Calculated properties

PBE+D3(BJ) gives ScSbSeTe2 (space group R3m, no. 160) an atomic volume of 28 A^3/atom.
As measured, undoped CdS (phase not stated) has a band gap of 2.42 eV (direct, bulk). DFT (LDA) predicts that a substitutional N impurity at the S site (NS) (site 3 of 7) in CdS (cadmium(II) sulfide) (space group R3m, no. 160) (4.76% N) has a calculated maximum gap around the Fermi energy of 0.675 eV and a calculated E_gap (HOMO-LUMO) of 0.000 eV.
DFT-r2SCAN predicts that a substitutional Sb impurity at the Te site (Sb_Te) (next to 1 Ti and 2 V) in a sheet of TiVTe4 (1 in 24) (remark: doubtful: it includes the strain energy of another functional's geometry) has a ΔE_sub of 1.2 eV.
WC gives the (100) surface of C54 TiGe2 (space group Fddd) (8.7 Å film) a vacuum work function of 4.0 eV.
DFT-PBE predicts that Hf3C2N (space group C2/m, no. 12) has a density of states N(E) averaged over approximately EF ± 0.4 eV of 0.184 states/eV per atom.
In the lab, Mo (Im-3m) shows a mean surface energy of 3 J/m². r2SCAN+D3(BJ)-ATM gives the (110) surface of Mo (space group Im-3m) (15.5 Å film) a surface formation energy of 3.3 J m-2.
PET-MAD-S 1.6 (machine-learned potential) predicts that a neutral Au vacancy (8-fold site) in SrAu5 (space group P6/mmm) (54-atom cell, Au-rich) has an E_f of 0.7 eV.
PBE+D3(BJ) gives BiSbSeTe2 (space group C2/m, no. 12) an a-axis lattice constant of 19.84 Å, a b-axis length of 4.242 Å, a length of lattice vector c of 7.357 Å, a ρ_calc of 7.187 g/cm^3, an average distance from each atom to its closest neighbor of 2.996 Å and a cell angle beta (conventional cell) of 97.08 degrees.
DFT-PBE predicts that the L12 Ni3Pt(111) surface (6.3 Å film) has a calculated electronic band gap of 0.0 eV.
revPBE gives the ZrVP(100) surface (space group Pnma, no. 62) (6.6 Å film) a density of states N(E) averaged over approximately EF ± 0.2 eV of 0.757 states/eV per atom.
DFT-PBEsol predicts that a neutral Li interstitial defect (Li_i) in SiGe (space group Pm, no. 6) (32-atom cell, Si-rich) has an E_f of 0.1 eV.
DFT-PBE predicts that the (010) surface of CoNiF4 (space group Cmmm) (6.7 Å film) has a maximum site-projected spin moment of 2.713 Bohr magnetons, a density of states N(E) averaged over approximately EF ± 0.2 eV of 1.112 states/eV per atom and a spin polarisation of the electronic states near the Fermi level of -100 %.
rVV10 gives Bi substituting for Ge in Si4GeSn3 (space group Cm) (1 in 4) (remark: doubtful: it includes the strain energy of another functional's geometry) a ΔE_sub of 0.9 eV.
DFT-PBEsol gives a neutral Ge vacancy in HfGeO4 (space group I41/a) (24-atom cell) a net magnetic moment of the simulation cell (spin only) of 4 Bohr magnetons.
DFT-PBE predicts that the (110) surface of TiAl4 (space group C2/m) (9.0 Å film) has a vacuum work function of 4.2 eV.
DFT-PBE predicts that NaCaLaI6 (space group P312) has an elastic stiffness coefficient c13 of 12.77 GPa, an elastic stiffness coefficient c33 of 23.49 GPa and an elastic stiffness coefficient c44 of 9.40 GPa.